DFT results

r2SCAN+U run on NiCdF5 [P-1] finished: max. atomic moment = 0.93 μ_B, volume magnetization μ0M = 0.00 T, energy of the lowest non-ferromagnetic order relative to the ferromagnetic state = -22 meV per magnetic atom
r2SCAN run on Cr2HgS4 [Fd-3m] finished: max. atomic moment = 2.80 μ_B, volume magnetization μ0M = 0.51 T; vs measured: ordered moment 2.71 μB (for Cr, 4.2 K), saturation moment per atom 0.757 μB (spinel, 4 K)
r2SCAN+U run on Ni3TeO6 [P1] (remark: the magnetic order is undecided) finished: max. atomic moment = 1.71 μ_B, volume magnetization μ0M = 0.11 T, energy of the lowest non-ferromagnetic order relative to the ferromagnetic state = -6 meV per magnetic atom; vs measured: Ni3TeO6 (R3): ordered moment 1.93 μB (for Ni, 1.5 K, neutron powder diffraction)
r2SCAN run on Co8H [Cmmm] finished: max. atomic moment = 2.00 μ_B, volume magnetization μ0M = 1.91 T, absolute DOS spin polarization at EF = 63 %, energy of the lowest non-ferromagnetic order relative to the ferromagnetic state = 225.7 meV per magnetic atom
r2SCAN+U run on UFeCsO5 [P-3m1] finished: max. atomic moment = 3.65 μ_B, volume magnetization μ0M = 0.00 T, energy of the lowest non-ferromagnetic order relative to the ferromagnetic state = -135 meV per magnetic atom
r2SCAN+U+rVV10 run on Co3Tl8Cl14 [C2] (remark: the magnetic order is undecided) finished: max. atomic moment = 2.57 μ_B, volume magnetization μ0M = 0.05 T, energy of the lowest non-ferromagnetic order relative to the ferromagnetic state = -16 meV per magnetic atom
r2SCAN run on FeTlS2 [Cc] finished: max. atomic moment = 3.35 μ_B, volume magnetization μ0M = 0.00 T, energy of the lowest non-ferromagnetic order relative to the ferromagnetic state = -551.4 meV per magnetic atom; vs measured: FeTlS2 (C2/m): ordered moment 1.85 μB (for Fe, moment perpendicular to chain)
r2SCAN+rVV10 run on MoCuCl5 [C2/m] finished: max. atomic moment = 1.46 μ_B, volume magnetization μ0M = 0.00 T
r2SCAN run on ZnMnF5 [P-1] finished: max. atomic moment = 3.24 μ_B, volume magnetization μ0M = 0.54 T, energy of the lowest non-ferromagnetic order relative to the ferromagnetic state = 1 meV per magnetic atom
r2SCAN run on CdNi4Gd [F-43m] finished: max. atomic moment = 7.09 μ_B, volume magnetization μ0M = 0.85 T, absolute DOS spin polarization at EF = 48 %
r2SCAN+U run on CsAgFeF6 [C2/c] finished: max. atomic moment = 4.02 μ_B, volume magnetization μ0M = 0.00 T, energy of the lowest non-ferromagnetic order relative to the ferromagnetic state = -44 meV per magnetic atom
r2SCAN run on CrNiCdO4 [Imma] finished: max. atomic moment = 2.17 μ_B, volume magnetization μ0M = 0.60 T, absolute DOS spin polarization at EF = 100 %, energy of the lowest non-ferromagnetic order relative to the ferromagnetic state = 9 meV per magnetic atom
PBE run on Fe2LuSi2 [I4/mmm] finished: max. atomic moment = 0.52 μ_B, volume magnetization μ0M = 0.00 T, absolute DOS spin polarization at EF = 0.0 %, energy of the lowest non-ferromagnetic order relative to the ferromagnetic state = -3 meV per magnetic atom
r2SCAN run on ZrCu3F13 [Cm] finished: max. atomic moment = 1.17 μ_B, volume magnetization μ0M = 0.00 T, energy of the lowest non-ferromagnetic order relative to the ferromagnetic state = -205 meV per magnetic atom
r2SCAN+U run on CdV2O10P2 [P2_1/c] (remark: the magnetic order is undecided) finished: max. atomic moment = 0.73 μ_B, volume magnetization μ0M = 0.13 T
r2SCAN run on CoBa2F6 [I4/mmm] finished: max. atomic moment = 2.54 μ_B, volume magnetization μ0M = 0.00 T
r2SCAN run on Fe2Sr3O5 [Immm] finished: max. atomic moment = 3.30 μ_B, volume magnetization μ0M = 0.00 T, energy of the lowest non-ferromagnetic order relative to the ferromagnetic state = -121 meV per magnetic atom; vs measured: ordered moment 2.76 μB (for Fe, at 1.4 K, by neutron diffraction, on a powder)
r2SCAN+rVV10 run on NiK2Br6 [P2_1/c] finished: max. atomic moment = 1.50 μ_B, volume magnetization μ0M = 0.00 T, energy of the lowest non-ferromagnetic order relative to the ferromagnetic state = -92 meV per magnetic atom
r2SCAN run on Fe2K6Ge5As7 [Cm] finished: max. atomic moment = 3.06 μ_B, volume magnetization μ0M = 0.00 T, energy of the lowest non-ferromagnetic order relative to the ferromagnetic state = -197 meV per magnetic atom
r2SCAN+U run on Ba2CoNbO6 [C2/c] finished: max. atomic moment = 2.98 μ_B, volume magnetization μ0M = 0.00 T, energy of the lowest non-ferromagnetic order relative to the ferromagnetic state = -28 meV per magnetic atom
PBE run on GaNbCo2 [Fm-3m] finished: max. atomic moment = 1.04 μ_B, volume magnetization μ0M = 0.44 T, absolute DOS spin polarization at EF = 100 %, energy of the lowest non-ferromagnetic order relative to the ferromagnetic state = 73 meV per magnetic atom; vs measured: saturation moment per atom 0.347 μB (L2_1)
r2SCAN run on TcFe2ZnO6 [R32] finished: max. atomic moment = 3.73 μ_B, volume magnetization μ0M = 0.00 T, energy of the lowest non-ferromagnetic order relative to the ferromagnetic state = -220 meV per magnetic atom
PBE run on MnNiCl4 [P2/m] finished: max. atomic moment = 4.35 μ_B, volume magnetization μ0M = 0.23 T
r2SCAN run on AlPtIrMn2 [Cmmm] finished: max. atomic moment = 4.02 μ_B, volume magnetization μ0M = 0.00 T, absolute DOS spin polarization at EF = 0.0 %, energy of the lowest non-ferromagnetic order relative to the ferromagnetic state = -242 meV per magnetic atom
r2SCAN run on ZrMnCuBe3 [R3m] finished: max. atomic moment = 3.05 μ_B, volume magnetization μ0M = 0.33 T, absolute DOS spin polarization at EF = 100 %, energy of the lowest non-ferromagnetic order relative to the ferromagnetic state = 145.9 meV per magnetic atom
r2SCAN run on Bi2CuMn2 [P-6m2] finished: max. atomic moment = 4.13 μ_B, volume magnetization μ0M = 0.88 T, absolute DOS spin polarization at EF = 5 %, energy of the lowest non-ferromagnetic order relative to the ferromagnetic state = 99.4 meV per magnetic atom
r2SCAN+U run on Ni3Ba4O9 [P-6m2] finished: max. atomic moment = 1.65 μ_B, volume magnetization μ0M = 0.00 T, energy of the lowest non-ferromagnetic order relative to the ferromagnetic state = -1 meV per magnetic atom
r2SCAN+U run on MnBeCl4 [Cmcm] finished: max. atomic moment = 4.47 μ_B, volume magnetization μ0M = 0.00 T, energy of the lowest non-ferromagnetic order relative to the ferromagnetic state = -2 meV per magnetic atom
r2SCAN+rVV10 run on Ca2Cr2Ge2C [I4/mmm] finished: max. atomic moment = 2.06 μ_B, volume magnetization μ0M = 0.39 T, absolute DOS spin polarization at EF = 84 %, energy of the lowest non-ferromagnetic order relative to the ferromagnetic state = 10 meV per magnetic atom
r2SCAN run on La3SiBi2 [Cmcm] finished: max. atomic moment = 0.13 μ_B, volume magnetization μ0M = 0.03 T, absolute DOS spin polarization at EF = 4 %, energy of the lowest non-ferromagnetic order relative to the ferromagnetic state = 7 meV per magnetic atom
r2SCAN run on Cr2ZnTeSe3 [Imm2] finished: max. atomic moment = 2.94 μ_B, volume magnetization μ0M = 0.00 T, energy of the lowest non-ferromagnetic order relative to the ferromagnetic state = -3 meV per magnetic atom
r2SCAN run on Ag5Li2F12 [Pnnn] finished: max. atomic moment = 0.54 μ_B, volume magnetization μ0M = 0.05 T